compound & space group & case & method & remark & result & experiment \\
\hline
SnSe2 & Fdd2 & - & HSE06+D3 & - & calculated direct band gap 2.44 eV; calculated E_gap with SO coupling 2.32 eV; ρ_calc 4.74 g/cm3; formation energy ΔEcp relative to the most competing phases 115 meV atom⁻¹ & SnSe2 (P-3m1): band gap = 1.21 eV (300 K, piezoreflectance); SnSe2 (phase not stated): smallest direct gap = 1.97 eV (single crystal, 77 K, allowed direct transitions, n-type, optical absorption); SnSe2 (trigonal, P-3m1): density = 6.01 g/cm³ \\
Hf2IrGe(1 0 0) surface & P2_1/m & - & DFT-r2SCAN & - & surface energy per unit area 1.8 J/m^2 & - \\
TlFeMo2O8 & Pnma & - & r²SCAN+U & without LO-TO splitting & highest optical phonon frequency at Γ 970 cm-1 & - \\
Fe2TiO5 & Cmcm & - & PBEsol+DMFT at 600 K with no U on the anions, paramagnetic, at long wavelengths & - & DMFT refractive index n in the long-wavelength limit 2.13 & refractive index = 2.39 (pseudobrookite, at 589 nm) \\
NaIn(CO3)2 & R-3 & - & DFT-r2SCAN & - & formation enthalpy -1.7 eV atom⁻¹ & - \\
Te2SO7 & Pmn2_1 & - & HSE06 with spin-orbit coupling & - & calculated E_gap 4.8 eV & - \\
zinc-blende GaP & F-43m & (311) surface & r²SCAN+rVV10 & may be polar & surface energy per unit area 1.3 J/m^2 & GaP (zinc-blende, F-43m): surface energy = 1.9 J/m² ((110) face) \\
AgIn2PS2 & I-4m2 & - & r²SCAN+rVV10 & - & V/N 25 Å³ per atom & - \\
PbMn2O6 & P-31m & temperature: 300 & Boltzmann equation in r²SCAN+U & - & average phonon linewidth-to-frequency ratio at 300 K from the Boltzmann transport equation with r2SCAN+U 0.76 %; κC/(κP + κC) at T = 300 K (r2SCAN+U phonon BTE) 1.33 % & - \\
Mg(OH)F & Pnma & - & r²SCAN, without spin-orbit coupling, over all directions & - & electron band mass 0.49 m_e & - \\
Gd2Mo3O12 & C2/c & - & r²SCAN+U & - & V/N 14 Å³ per atom & volume = 13.74 Å³/atom (300 K, diffraction) \\
MnCo & Pm-3m & - & DFT-r2SCAN & - & site magnetic moment (max.) 3.03 Bohr magnetons; saturation magnetic polarisation Js 2.05 T; magnitude of the spin polarisation P at the Fermi energy 83 %; ferromagnetic stabilization energy relative to the lowest competing magnetic order 43 meV per magnetic atom & - \\